Calculated properties

Calculations on Pb<sub>2</sub>CdMgO<sub>4</sub> (space group P4mm) with GGA-PBEsol yield a calculated smallest direct gap of 1.670 eV.
With LDA+SOC, we obtain for simple cubic Bi (space group Pm-3m) (at 1 GPa) a density of electronic states g(E) within roughly 0.2 eV on either side of the Fermi level of 0.589 states/eV per atom and a mean carrier speed at the Fermi energy of 12.38 10⁵ m/s.
With GGA-PBEsol, we obtain for Ga<sub>2</sub>In<sub>6</sub>Te<sub>7</sub>S (space group Amm2) (uniaxial ε_[100] = +2%, ε<sub>⊥</sub> = 0) a strain energy of 2.524 meV atom⁻¹ and a tension-positive uniaxial stress of 1.352 GPa.
Calculations on Na2Mn2PAs (space group P4mm) (spins ferromagnetic) with GGA-PBEsol yield a net magnetization of 0.48 μB/atom.
With GGA-PBEsol, we obtain for AlTi (space group P-3m1) a calculated bandgap energy of 0.00 eV. In the lab, AlTi (phase not stated) shows a band gap of 0 eV (metallic, no gap).
Calculations on AlInYN<sub>3</sub> (space group P3m1) (-3% equibiaxial strain in (0001)) with B3LYP yield a calculated smallest direct gap of 3.164 eV.
Calculations on TaBiBa<sub>2</sub>O<sub>6</sub> (space group P4/mmm) with LAK yield a density of electronic states g(E) within roughly 0.2 eV on either side of the Fermi level of 0.082 states/eV per atom.
Calculations on SnLi<sub>2</sub>Pb (space group Fm-3m) (+1.5% [110]/[001] shear strain) with MACE-MPA-0 (machine-learned potential) yield a strain energy of 0.323 meV atom⁻¹ and a shear component of the stress tensor of 0.316 GPa.
With WC, we obtain for cotunnite-type CaH2 (space group Pnma) (-2.4% biaxial strain in the (010) plane, other dimensions held) (remark: doubtful: the result may have an error that comes from the set-up or the analysis) an effective mass of electrons of 0.71 mₑ.
Calculations on MoNbS<sub>4</sub> (space group P-3m1) (+0.8% equibiaxial strain in (0001)) with GFN1-xTB (tight binding) (remark: doubtful: it relaxed to a cell whose proportions differ from the given one's by over 8%) yield a density of electronic states g(E) within roughly 0.4 eV on either side of the Fermi level of 0.465 states/eV per atom, a strain energy of 1.258 meV atom⁻¹ and a direction-averaged in-plane stress σ<sub>ip</sub> (positive for tension) of 1.295 GPa.
Calculations on SnGeSe<sub>2</sub> (space group Pmc2<sub>1</sub>) with LDA (remark: doubtful: the k-points may have missed a band edge, or a crossing of bands) yield an effective mass of electrons of 0.25 mₑ.
With PET-OMat-S (machine-learned potential), we obtain for Fe<sub>2</sub>BiScO<sub>6</sub> (space group R3) an elastic constant C<sub>44</sub> of 60.81 GPa, a Voigt-Reuss-Hill Poisson ratio ν<sub>VRH</sub> of 0.301, a polycrystalline longitudinal sound velocity of 5.915 km/s, a v<sub>t</sub> (polycrystal) of 3.158 km/s and a Debye temperature Θ<sub>D</sub> from the average sound velocity of 457.5 K.
Calculations on Ta<sub>2</sub>O<sub>5</sub> (space group Pmmn) with GGA-PBE (remark: doubtful) yield a shortest distance between tantalum and a neighbouring atom of 1.866 Å.
Calculations on GaIn<sub>3</sub>Sb<sub>4</sub> (space group R3m) with PET-OMat-S (machine-learned potential) yield a lowest zone-centre optic mode frequency (negative when imaginary) of 21.75 cm⁻¹.
Calculations on WPbLi<sub>2</sub>O<sub>6</sub> (space group P4/m) with GGA-PBEsol yield a K<sub>0</sub> of 131 GPa.
With GGA-PBE, we obtain for TiSi<sub>4</sub>C<sub>5</sub> (space group R3m) (-1% equibiaxial strain in (0001)) a hole conductivity effective mass (directional harmonic mean) of 0.818 mₑ.
With GGA-PBEsol, we obtain for IrO2 (space group P42/mnm) (-1.5% uniaxial strain along [001]) a mean transverse normal strain of 0.552 %.
With GGA-PBEsol, we obtain for CoAu2Ag (space group C2/m) (-0.8% uniaxial strain along [100]) a net magnetization of 0.43 μB/atom.
Calculations on Li3Zn (space group I4/mmm) with PET-MAD-S 1.6 (machine-learned potential) yield a cell volume per atom of 16.5 Å³/atom.
With PBE+U, we obtain for VPtCa<sub>3</sub>O<sub>6</sub> (space group R-3c) a largest single-site spin moment (m<sub>max</sub>) of 2.620 μB.
Calculations on MoWO<sub>6</sub> (space group P4cc) (-1.5% equibiaxial strain in (100)) with GGA-PBEsol (remark: doubtful) yield a minimum first-shell coordination distance d<sub>min</sub> of W of 1.755 Å.
Calculations on WN2 (space group P-6m2) (+1% uniaxial strain along [1-100]) with r²SCAN yield a cell volume per atom of 9.6 Å³/atom. Measurements on unstrained WN2 (R-3m) find a volume of 13.18 Å³/atom (diffraction).
Calculations on NbBiK<sub>2</sub>S<sub>6</sub> (space group P4/m) (at 6 GPa) with MACE-MPA-0 (machine-learned potential) yield a cell volume per atom of 22.7 Å³/atom.
With GGA-PBE, we obtain for Fe3Rh3AsP2 (space group Pm) a minimum first-shell coordination distance d<sub>min</sub> of As of 2.320 Å and a maximum first-shell bond length around arsenic of 2.568 Å.